DFT results

PET-OMAD-S (machine-learned potential) run on ordered Cd0.5Hg0.5Te (P-4m2) finished: average volume per atom = 34.4 Å³/atom
PET-OMat-S (machine-learned potential) run on SmPtSi3 (I4mm) finished: average volume per atom = 17.8 Å³/atom
PET-OMat-S (machine-learned potential) run on Ba2AlSb (Amm2) finished: average volume per atom = 38.2 Å³/atom
PBEsol run on ordered In0.5Ga1.5O3 (R3) finished: average volume per atom = 10.4 Å³/atom
SevenNet-0 (machine-learned potential) run on TiNbB4 (Immm) finished: average volume per atom = 9.0 Å³/atom
MACE-MPA-0 (machine-learned potential) run on CuAl4 (I4/m) finished: average volume per atom = 15.4 Å³/atom
PET-MAD-S 1.6 (machine-learned potential) run on ordered In0.5Al0.125Ga0.375As0.5Sb0.5 (R3m) finished: average volume per atom = 28.7 Å³/atom
PBE run on Hg3Zn3Te5Se (P31m) finished: average volume per atom = 32.4 Å³/atom
PBEsol run on Sn2GeSi (R3m) finished: average volume per atom = 27.7 Å³/atom
PBEsol run on ordered Hf0.5Ti0.5O2 (P2/c) finished: average volume per atom = 12.6 Å³/atom
SevenNet-l3i5 (machine-learned potential) run on CsAgO (I4/mmm) finished: average volume per atom = 28.7 Å³/atom; vs lab value: volume = 26.96 Å³/atom (diffraction)
r²SCAN+D3(BJ) run on TiMoTe4 (Pmn2_1) finished: average volume per atom = 25.5 Å³/atom
r²SCAN run on Sn3Si2Ge11 (Pm) finished: average volume per atom = 24.6 Å³/atom
MACE-MPA-0 (machine-learned potential) run on VMn7CN (P4/mmm) finished: average volume per atom = 10.9 Å³/atom
PET-OMAD-S (machine-learned potential) run on Ag3NbTeS3 (R3m) finished: average volume per atom = 27.1 Å³/atom
r²SCAN+D4 run on Cd3Hg3Se2STe3 (Cm) finished: average volume per atom = 31.3 Å³/atom
PBE run on FePtNi2 (P-6m2) finished: average volume per atom = 12.6 Å³/atom
PBE run on WAs2 (C2/m) finished: average volume per atom = 17.3 Å³/atom
PET-OMAD-S (machine-learned potential) run on Al3AsSb2 (P3m1) finished: average volume per atom = 27.0 Å³/atom
MACE-MPA-0+D3(BJ) (machine-learned potential) run on ordered Ga0.5Al0.5As0.25P0.75 (Pm) finished: average volume per atom = 20.8 Å³/atom
PET-OMat-S+D3(BJ) (machine-learned potential) run on InAlAsBi (Cm) finished: average volume per atom = 30.3 Å³/atom
PBE run on TiVSi4 (F222) finished: average volume per atom = 13.4 Å³/atom
SevenNet-l3i5+D3(BJ) (machine-learned potential) run on In3AlGa2S2Se4 (Cm) finished: average volume per atom = 26.0 Å³/atom
MACE-MPA-0 (machine-learned potential) run on ordered AlAs0.4Sb0.6 (I-4m2) finished: average volume per atom = 27.1 Å³/atom